Computed values

InGaO3, (100) film, about 13 Å thick (on the ordered crystal's own axes), with Sc for the outermost In by PBE → ionisation energy 6.41 eV
Sb2Se3 (space group Pnma), sheet, 3 layers by r2SCAN+D3(BJ) → ionisation energy 5.13 eV [experiment: Sb2Se3 (orthorhombic, Pbnm setting, Pnma): ionisation energy 5.13 eV ((100) face, XPS valence band edge and secondary electron cut-off)]
Mo4Se7S, neutral Se vacancy (site 1 of 3) in a sheet, 36-atom cell by HSE06 (remark: doubtful) → ionisation energy 5.82 eV
ordered WS0.5Se1.5 (space group P2/m), sheet, 1 layer by revPBE (remark: doubtful) → ionisation energy 5.18 eV
LiAsSe2 (space group C2/m), (110) surface, 5.4 Å film by r2SCAN → ionisation energy 5.54 eV
orthorhombic GeS (space group Pnma), sheet, 4 layers by PBE → ionisation energy 4.73 eV [experiment: GeS (orthorhombic layered, Pnma): ionisation energy 5.74 eV (XPS)]
BN (boron nitride), B-site Si (Si_B) in a sheet, 25% Si by revPBE+D3(BJ) (remark: doubtful) → ionisation energy 4.50 eV
corundum-type indium oxide, (0001) surface, 4.9 Å film by LDA → ionisation energy 6.01 eV [experiment: In2O3 (Ia-3): ionisation energy 8.15 eV]
α-cristobalite silica, (100) surface, 7.6 Å film by PBE → ionisation energy 8.00 eV [experiment: SiO2 (amorphous): ionisation energy 9.4 eV]
SnPtS4 (space group Imma), (110) surface, 5.1 Å film by PBE0@PBE → ionisation energy 6.64 eV
Sb2SeTe2 (space group R3m), sheet, 2 layers by PBE+D3 (remark: doubtful) → ionisation energy 4.45 eV
ordered LiTa0.5Nb0.5O3 (space group R-3), (11-20) surface, 10.4 Å film by PBE (remark: doubtful: the cells may differ in a second way, such as a distortion that only some of them made, so their differences needn't come from the stated change) → ionisation energy 6.81 eV